At the LDA level, orthorhombic Fe₃Co₃Pt₂ (space group Pmmm) (+0.75% uniaxial strain along [100]) shows a density of states N(E) averaged over approximately E_F ± 0.2 eV of 1.238 states/eV per atom, a spin polarization around the Fermi energy of -24.71 % and a highest spin moment of any atom of 2.531 μB. According to PBE, tetragonal VMoN₂ (space group P4/mmm) (on the lattice of TiMoN2) has a density of states N(E) averaged over approximately E_F ± 0.2 eV of 0.830 states/eV per atom, a mean magnitude of the group velocity on the Fermi surface of 3.653 10⁵ m/s, a spin polarization around the Fermi energy of 17.17 % and a highest spin moment of any atom of 0.778 μB. At the PBE+D3 level, zinc-blende boron monophosphide (space group F4̄3m) (-2% uniaxial strain along [110]) (remark: doubtful) shows a calculated direct gap E_g,dir of 3.093 eV. In the lab, BP (F-43m) shows a smallest direct gap of 4.25 eV (film, photo- and electroreflectance). According to MACE-MPA-0 (machine-learned potential), orthorhombic RuCuGa₄ (space group Pmmm) has a bulk modulus B of 92 GPa. According to PBE, In3GaSb4 (space group P-43m) (remark: doubtful; without LO-TO splitting) has a top zone-centre optical mode of 176 cm⁻¹. At the HSE06@PBE level, monoclinic SnSi₃CGe₃ (space group Cm) (-0.75% biaxial strain in the (001) plane) shows a calculated direct gap E_g,dir of 0.542 eV. At the PBEsol level, trigonal ordered Cd₀.₂₅Zn₀.₇₅S (space group P3m1) (+3% biaxial strain in the (0001) plane) shows an average electron effective mass of 0.15 m_0. At the MACE-MPA-0 (machine-learned potential) level, trigonal YScLa₂O₆ (space group P3̄m1) shows a bulk modulus B of 108 GPa. At the MACE-MPA-0 (machine-learned potential) level, Zn2Ge2AsP3 (space group C2) shows an average volume per atom of 21.2 Å3/atom. At the PBE level, tetragonal MnFePtPd (space group P4mm) (remark: not the ground state) shows an average volume per atom of 14.7 Å3/atom. At the HSE06 level, monoclinic TiSnPt₂S₈ (space group C2/m) shows a calculated bandgap of 1.21 eV. At the PET-MAD-S 1.6 (machine-learned potential) level, Bi3Se2S (space group P-3m1) shows an average volume per atom of 27.1 Å3/atom. According to PET-MAD-S 1.6+D3(BJ) (machine-learned potential), triclinic ordered Hf₀.₅Zr₀.₅Cl₄ (space group P1̄) (-3.6% biaxial strain in the (100) plane, other dimensions held) has an energy relative to the unstrained structure of 8.379 meV/atom and an average in-plane stress (σ_xx + σ_yy)/2 (tensile > 0) of -1.563 GPa. At the PBE+D3(BJ) level, trigonal PbZnI₄ (space group P3m1) (+2.4% biaxial strain in the (0001) plane, other dimensions held) shows a directionally averaged hole effective mass (harmonic mean) of 0.815 m_0, an energy relative to the unstrained structure of 5.938 meV/atom and an average in-plane stress (σ_xx + σ_yy)/2 (tensile > 0) of 1.072 GPa. At the PBEsol level, orthorhombic VTa (space group Cmmm) shows a lowest Γ-point phonon frequency excluding acoustic modes (imaginary reported as negative) of 135.3 cm⁻¹. At the revTPSS level, tetragonal trititanium aluminide (Ti₃Al) (space group I4/mmm) shows a density of states N(E) averaged over approximately E_F ± 0.2 eV of 1.006 states/eV per atom and a mean magnitude of the group velocity on the Fermi surface of 2.151 10⁵ m/s. According to MACE-MPA-0+D3(BJ) (machine-learned potential), trigonal HfSnSe₄ (space group P3̄m1) (-1.6% biaxial strain in the (0001) plane) has an energy relative to the unstrained structure of 5.198 meV/atom and an average in-plane stress (σ_xx + σ_yy)/2 (tensile > 0) of -2.134 GPa. According to r2SCAN, a sheet of PdNb2S3Se3 (+2.4% biaxial strain in its plane) has a calculated bandgap of 0.00 eV. According to LDA, rhombohedral aluminum trihydride (AlH₃) (space group R3̄c) (-1.6% biaxial strain in the (0001) plane) has an average electron effective mass of 0.31 m_0. According to PBEsol, wurtzite cadmium(II) selenide (space group P6₃mc) (remark: without LO-TO splitting) has a top zone-centre optical mode of 186 cm⁻¹. According to MACE-MPA-0+D3(BJ) (machine-learned potential), monoclinic RuNiSi₂ (space group P2₁) has an average volume per atom of 11.8 Å3/atom. At the PBEsol level, monoclinic ordered PdGe₀.₅Si₀.₅ (space group P2₁/m) (+1.5% biaxial strain in the (010) plane) shows an average volume per atom of 15.3 Å3/atom. At the PBE level, rhombohedral ordered SnS₁.₇₅Se₀.₂₅ (space group R3m) (-2% uniaxial strain along [0001]) (remark: doubtful) shows a directionally averaged hole effective mass (harmonic mean) of 0.811 m_0. At the PBEsol level, Ta2NbPO10 (space group Pmm2) shows a theoretical density of 6.726 g cm⁻³, an average distance from each atom to its closest neighbor of 1.802 Å, a unit-cell edge length a of 3.647 Å, a lattice parameter b of 7.245 Å, a lattice constant c of 6.033 Å and an average distance from the P site to its 5 nearest neighbors of 1.719 Å. At the PBEsol level, orthorhombic NbWV₂O₈ (space group Cmm2) (+1.2% biaxial strain in the (100) plane) shows an average volume per atom of 10.7 Å3/atom. According to PBE, tetragonal Ti₇Ag₃Al₄ (space group P4mm) has a theoretical density of 5.479 g cm⁻³, an average distance from each atom to its closest neighbor of 2.829 Å, a unit-cell edge length a of 2.857 Å, a lattice constant c of 28.46 Å and an average distance from the Ag site to its 12 nearest neighbors of 2.897 Å. At the r2SCAN level, trigonal GaAlNP (space group P3m1) (+1.6% biaxial strain in the (0001) plane) (remark: without LO-TO splitting) shows a top zone-centre optical mode of 717 cm⁻¹. According to MS2, Ta2VN3 (space group P-62m) has a density of states N(E) averaged over approximately E_F ± 0.2 eV of 0.172 states/eV per atom. According to PBEsol, Ru2P (space group Fm-3m) has an average volume per atom of 13.8 Å3/atom. Measurements on Ru2P (Pnma) find a volume of 13.09 Å³/atom (diffraction). According to WC, Zn2AsI (space group R3m) has an isotropic shear modulus μ (Hill approximation) of 15.58 GPa, a Young's modulus E in the Hill approximation of 40.69 GPa, a C11 of 82.65 GPa, a C12 of 35.52 GPa and a C13 of 12.60 GPa. According to PBE, rhombohedral Au₄Zn (space group R3̄m) (+2.4% biaxial strain in the (0001) plane) has an average volume per atom of 17.6 Å3/atom. According to PBEsol, trigonal ordered Sn₀.₆₂₅Si₀.₃₇₅ (space group P3m1) has an enthalpy of formation of 0.17 eV/atom.